Within DFT-PBE, tetragonal Zr3NbN4 in No. 123 is found to have a calculated energy band gap of 0.00 eV.
Within GLLB-SC, wurtzite zinc telluride in No. 186 (-3.6% biaxial strain in the (0001) plane, other dimensions held) is found to have a calculated smallest direct gap of 2.343 eV. Measurements on ZnTe (P63mc) find a band gap of 2.3 eV (nanostructure, micro-photoluminescence of single nanowires at room temperature).
Within AM05, indium(III) phosphide (-0.75% biaxial strain in the (001) plane) is found to have a calculated energy band gap of 0.65 eV. Experimentally, unstrained InP (zincblende, F-43m) has a band gap of 1.34 eV (300 K, direct).
Within WC, diamond-cubic Ge in Fd-3m is found to have a calculated energy band gap of 0.00 eV.
trigonal GaYScN3 in No. 156 (on the lattice of ScInGaN3) was studied in DFT-PBEsol, where its electron effective mass equals 0.33 m0.
cubic Sr4TeSe3 in No. 221 was studied in DFT-PBEsol, where its ρ equals 4.704 g/cm3, its average nearest-neighbor distance equals 3.160 Å, its a equals 6.320 Å, its average distance from Se to its 6 nearest neighbors equals 3.160 Å and its average distance from Te to its 6 nearest neighbors equals 3.160 Å.
AlCu3 in Pmmm (on the lattice of NiCu3) was studied in RPBE, where its density of states within about 0.2 eV of the Fermi energy equals 0.284 states/eV per atom.
gallium(III) arsenide (at 3 GPa) was studied in PET-OMAD-S (machine-learned potential), where its mean atomic volume equals 21.8 Å³ per atom. Experiment gives GaAs (F-43m) at ambient pressure a volume of 22.59 Å³/atom (diffraction).